{"compound": "wurtzite GaAs", "system": "under biaxial strain of +2.4% in the (0001) plane", "method": "Tersoff (force field)", "remark": "without LO-TO splitting", "top optical phonon [cm-1]": 338, "measured": "GaAs (P63mc): highest zone-centre phonon 267 cm⁻¹ (nanostructure, Raman scattering at room temperature)"}
{"compound": "KNaI2", "space_group": "R-3m, no. 166", "system": "under biaxial strain of +3% in the (0001) plane", "method": "PET-MAD-S 1.6 (machine-learned potential)", "remark": "without LO-TO splitting", "top optical phonon [cm-1]": 141}
{"compound": "Ni5CuSn6", "space_group": "P-3m1", "method": "GGA-PBEsol", "remark": "without LO-TO splitting", "top optical phonon [cm-1]": 263}
{"compound": "SnSi3", "space_group": "P-4m2", "system": "+1% biaxial strain in the (110) plane", "method": "GFN1-xTB (tight binding)", "remark": "without LO-TO splitting", "top optical phonon [cm-1]": 448}
{"compound": "Ga2PAs", "space_group": "P3m1, no. 156", "method": "GFN1-xTB (tight binding)", "remark": "without LO-TO splitting", "top optical phonon [cm-1]": 301}
{"compound": "KBiO2", "space_group": "R-3m, no. 166", "system": "at 10 GPa", "method": "GGA-PBE", "remark": "without LO-TO splitting", "top optical phonon [cm-1]": 432}
{"compound": "zinc-blende AlN", "method": "GGA-PBEsol", "remark": "without LO-TO splitting", "top optical phonon [cm-1]": 652, "measured": "AlN (F-43m): highest zone-centre phonon 646 cm⁻¹ (film, infrared spectroscopic ellipsometry)"}
{"compound": "InAlSb2", "space_group": "P-4m2, no. 115", "system": "+1% [100] uniaxial strain", "method": "PET-MAD-S 1.6 (machine-learned potential)", "remark": "without LO-TO splitting", "top optical phonon [cm-1]": 306}
{"compound": "NaAgClBr", "space_group": "R3m, no. 160", "system": "under biaxial strain of -0.75% in the (0001) plane", "method": "GGA-PBEsol", "remark": "without LO-TO splitting", "top optical phonon [cm-1]": 171}
{"compound": "HfPdAl", "space_group": "F-43m, no. 216", "method": "optB88-vdW", "remark": "without LO-TO splitting", "top optical phonon [cm-1]": 234}
{"compound": "InGaP2", "space_group": "P3m1", "system": "-1.6% biaxial strain in the (0001) plane", "method": "MACE-MPA-0 (machine-learned potential)", "remark": "without LO-TO splitting", "top optical phonon [cm-1]": 342, "measured": "unstrained InGaP2 (alloy, F-43m): highest zone-centre phonon 372 cm⁻¹ (infrared transmission)"}
{"compound": "InSnTe2", "space_group": "P4/mmm, no. 123", "system": "under biaxial strain of +1% in the (001) plane", "method": "r²SCAN", "remark": "without LO-TO splitting", "top optical phonon [cm-1]": 100}